Calculated properties

| compound | symmetry | system | theory | remark | result | expt. |
|---|---|---|---|---|---|---|
| BeGeAs2 | R3m | - | GGA-PBE | - | formation energy -0.1 eV per atom | - |
| FePt2Mn | Pmmm | - | GGA-PBEsol | not the ground state | formation energy -0.2 eV per atom | - |
| Mn3Fe3Ge2 | R-3m | - | SevenNet-l3i5 (machine-learned potential) | - | elastic constant C44 60.88 GPa; Poisson's ratio (Hill average) 0.337; longitudinal speed of sound in a polycrystal 5.849 km/s; transverse speed of sound in a polycrystal 2.901 km/s; elastic Debye temperature 425.2 K | - |
| TiRhCoAl | Pmmm | - | GGA-PBE | - | density of states within about 0.2 eV of the Fermi level 0.652 states/eV per atom; mean Fermi velocity 2.967 10⁵ m/s; spin polarisation near the Fermi level 22.94 %; largest spin moment on one atom 0.569 μB | - |
| RuCo4Si10 | R-3m | - | PET-OMat-S (machine-learned potential) | without LO-TO splitting | highest zone-center phonon frequency 367 cm⁻¹ | - |
| Li3Ag | Fm-3m | - | GGA-PBEsol | - | volume 16 Å³ per atom | - |
| A-La2O3 | - | (0001)-plane biaxial strain: -2% | PBE0@PBE | doubtful: the step to a band edge, which was taken from another method's bands, may not hold here | calculated band gap 6.5 eV | unstrained La2O3 (P-3m1): band gap = 5.4 eV |
| Ba2TiSnO6 | P4/mmm | - | r²SCAN | - | calculated smallest direct gap 3.383 eV | - |
| Ge2Si3 | C2/m | - | GGA-PBE | - | shortest distance from Si to its first shell of neighbours 2.369 Å; longest distance from Si to its first shell of neighbours 2.428 Å | - |
| CoSn2 | I4/mcm | (001)-plane biaxial strain: -1.5% | DFT-LDA | - | density of states within about 0.2 eV of the Fermi level 0.496 states/eV per atom | - |
| Pb2SSe | P4/nmm | shear strain of +2.25% between the [100] and [001] directions | rVV10 | - | lowest optical phonon at the zone centre (negative if imaginary) 12.98 cm⁻¹ | - |
| Ga6P3As2Sb | Cm | - | GGA-PBEsol | - | volume 22 Å³ per atom | - |
| Ti2NbMo3 | Cmmm | (001) biaxial strain, ε_∥ = +2.4%, ε_⊥ = 0 | MACE-MPA-0 (machine-learned potential) | - | energy relative to the unstrained cell 23.17 meV/atom; mean in-plane stress, positive in tension 8.929 GPa | - |
| Mo4S3Se3Te2 | Pm | - | HSE06@PBE | - | calculated smallest direct gap 1.426 eV | - |
| LiC | Immm | - | PET-OMat-S (machine-learned potential) | - | volume 12 Å³ per atom | volume = 11.99 Å³/atom (diffraction) |
| Cd3ZnSe4 | P3m1 | +4.5% uniaxial strain along [11-20], other dimensions held | GGA-PBEsol | doubtful | energy relative to the unstrained cell 11.57 meV/atom | - |
| CdI2 | R-3m | - | PBE+D3(BJ) | - | volume 36 Å³ per atom | CdI2 (P3m1): volume = 35.45 Å³/atom (diffraction) |
| 2H-MoTe2 | - | (0001)-plane biaxial strain: -1.5% | rev-vdW-DF2 | - | volume 25 Å³ per atom | unstrained MoTe2 (P63/mmc): volume = 24.96 Å³/atom (diffraction) |
| RbNiZn3F9 | P-6c2 | - | PBE+U | - | formation energy -2.6 eV per atom | - |
| tetragonal BaTiO3 | P4mm | - | rigid-ion Morse (force field) | doubtful | volume 13 Å³ per atom | volume = 12.86 Å³/atom (diffraction) |
| YNbO4 | Cmmm | - | GW (G0W0 from PBE) | - | calculated smallest direct gap 3.643 eV | YNbO4 (monoclinic fergusonite, C2/c): band gap = 4.55 eV (powder, UV-vis diffuse reflectance) |
| Ga2AlN3 | Imm2 | ε_[010] = -1%, uniaxial | r²SCAN | - | lattice constant a 3.148 Å; lattice constant b 9.358 Å; lattice constant c 4.477 Å; density 5.249 g/cm³; mean distance to the nearest neighbour 1.903 Å; shortest distance from Al to its first shell of neighbours 1.879 Å | - |
| ScTaMnCo | P4mm | - | PET-OMat-S (machine-learned potential) | - | elastic constant C44 56.25 GPa; Poisson's ratio (Hill average) 0.301; longitudinal speed of sound in a polycrystal 5.098 km/s; transverse speed of sound in a polycrystal 2.720 km/s; elastic Debye temperature 368.2 K | - |
| NaVO2S | P4/mmm | fixed NaTaO2S cell | GGA-PBEsol | - | net magnetic moment 0.0 μB per atom | - |
| PbBr2 | P63mc | - | rVV10 | - | volume 36 Å³ per atom | PbBr2 (Pnma): volume = 30.32 Å³/atom (diffraction) |
| LaRu4P12 | Im-3 | (001)-plane biaxial strain: -1% | GGA-PBEsol | - | density 5.929 g/cm³; mean distance to the nearest neighbour 2.336 Å; shortest distance from P to its first shell of neighbours 2.270 Å; longest distance from P to its first shell of neighbours 2.345 Å; strain normal to the (001) plane 0.711 % | - |
| Mo3ReS8 | P-6m2 | 0.5 GPa | optB88-vdW | - | density of states within about 0.4 eV of the Fermi level 0.255 states/eV per atom | - |
| Sn2SSe | - | isolated sheet | optB88-vdW | doubtful: the k-points may have missed a band edge, or a crossing of bands | ionization potential 4.5 eV | - |
| WSbO4 | I41/a | fixed WBiO4 cell | GGA-PBEsol | - | mean distance to the nearest neighbour 1.947 Å; mean distance from the Sb site to its 8 nearest neighbours 2.462 Å | - |
| HfSnO4 | Cmmm | -2% uniaxial strain along [010] | rSCAN | - | hole mass (harmonic mean over directions) 1.628 m_e | - |
| TiYO3 | P3m1 | - | PET-OMat-S (machine-learned potential) | - | volume 12 Å³ per atom | TiYO3 (Pnma): volume = 11.55 Å³/atom (293 K, diffraction) |
| LaInGa | P-6m2 | (10-10) biaxial strain, ε_∥ = +1.5%, ε_⊥ = 0 | PBE+D3(BJ) | - | density of states within about 0.2 eV of the Fermi level 0.515 states/eV per atom; mean Fermi velocity 5.449 10⁵ m/s | - |